DFT results

HfZrTi2Nb4Ge4 (Amm2), at a pressure of 4 GPa | DFT (PBEsol) | calculated band gap: 0.0 eV
cubic nitrogen dioxide | DFT-LDA | volume: 11 Å³ per atom [experiment: volume = 12.94 Å³/atom (100 K, diffraction)]
BaP2O4H4 (Ccce), -1% strain applied along the [001] axis | GW (G0W0 from PBEsol) | calculated band gap: 7.5 eV
Mn3Co4Ga (P4/mmm) | DFT (PBEsol) | density: 8.780 g/cm³ | mean distance to the nearest neighbour: 2.422 Å | lattice constant a: 3.966 Å | lattice constant c: 5.655 Å | mean distance from the Mn site to its 8 nearest neighbours: 2.426 Å
Pb2Cd2SnSe5 (C2/m) | MACE-MPA-0 (machine-learned potential) | bulk modulus: 48 GPa
LiNbPt2 (P4/mmm) | TM | density of states within about 0.2 eV of the Fermi level: 0.589 states/eV per atom | mean Fermi velocity: 5.773 10⁵ m/s
Pd6PbSb (C2/m), C2/m configuration | DFT (PBEsol) | formation energy: -0.3 eV per atom
Mg3PdAu5Zn3 (Imm2), +0.5% uniaxial strain along [100] | r2SCAN meta-GGA | lattice constant a: 4.492 Å | lattice constant b: 13.44 Å | lattice constant c: 6.425 Å | density: 11.65 g/cm³ | mean distance to the nearest neighbour: 2.722 Å | shortest distance from Pd to its first shell of neighbours: 2.703 Å
CSi3 (P-4m2) | r2SCAN meta-GGA | density of states within about 0.2 eV of the Fermi level: 0.084 states/eV per atom | shear modulus (Hill average): 97.11 GPa | Young's modulus (Hill average): 234.1 GPa | elastic constant C11: 235.5 GPa | elastic constant C12: 66.56 GPa | elastic constant C13: 82.49 GPa
Ti2VReS8 (Imm2) | HSE06+D3(BJ) | formation energy: -1.2 eV per atom
Sr4Bi2Se (I4/mmm) | DFT (PBEsol) | lowest optical phonon at the zone centre (negative if imaginary): -27.94 cm⁻¹
RuPt2Ni2Ga5 (P4mm), at 6 GPa | r2SCAN meta-GGA | lattice constant a: 3.011 Å | lattice constant c: 14.37 Å | density: 12.20 g/cm³ | mean distance to the nearest neighbour: 2.534 Å | shortest distance from Ru to its first shell of neighbours: 2.545 Å | longest distance from Ru to its first shell of neighbours: 3.011 Å
scheelite scandium vanadate, ε_biax = +1% in the (001) plane | HSE06 hybrid DFT | lattice constant a: 4.897 Å | lattice constant c: 10.55 Å | density: 4.197 g/cm³ | mean distance to the nearest neighbour: 1.805 Å | shortest distance from V to its first shell of neighbours: 1.720 Å | longest distance from V to its first shell of neighbours: 1.720 Å [experiment: unstrained ScVO4 (I41/amd): density = 3600 kg/m³]
Rh2NiCu5 (C2/m) | r2SCAN meta-GGA | net magnetic moment: 0.2 μB per atom
Ba2AuP (R3m) | r2SCAN+D4 | mean electron effective mass: 0.43 electron masses
HfNbIr6 (Fm-3m) | DFT (PBEsol) | density of states within about 0.2 eV of the Fermi level: 0.525 states/eV per atom
La2SbSe (Fd-3m), ε_biax = +2.4% in the (001) plane | r2SCAN meta-GGA | density: 5.996 g/cm³ | mean distance to the nearest neighbour: 3.123 Å | shortest distance from Se to its first shell of neighbours: 3.099 Å | longest distance from Se to its first shell of neighbours: 3.214 Å | strain normal to the (001) plane: -0.624 %
Al2BiSbO8 (Immm) | DFT (PBEsol) | transverse speed of sound in a polycrystal: 4.003 km/s | elastic Debye temperature: 601.1 K
Rh4Zn3Sn (I4/mmm) | DFT (PBEsol) (remark: without LO-TO splitting) | highest zone-center phonon frequency: 234 cm⁻¹
GaAlPAs (P3m1), ε_biax = -1.5% in the (0001) plane | PET-MAD-S 1.6 (machine-learned potential) | energy relative to the unstrained cell: 5.373 meV/atom | mean in-plane stress, positive in tension: -2.728 GPa
MnCoPd2Ni8 (P-1), ε_biax = +0.8% in the (001) plane | PET-OMat-S (machine-learned potential) | energy relative to the unstrained cell: 1.493 meV/atom | mean in-plane stress, positive in tension: 2.508 GPa
InGa4AlN6 (P3) | DFT-LDA | formation energy: -0.8 eV per atom
InSb3S2Te4 (Pm) | vdW-DF-C09 | calculated smallest direct gap: 0.611 eV
WAlO4 (C2/m), +2% biaxial strain in the (100) plane | DFT (PBEsol) | energy relative to the unstrained cell: 9.464 meV/atom | mean in-plane stress, positive in tension: 7.814 GPa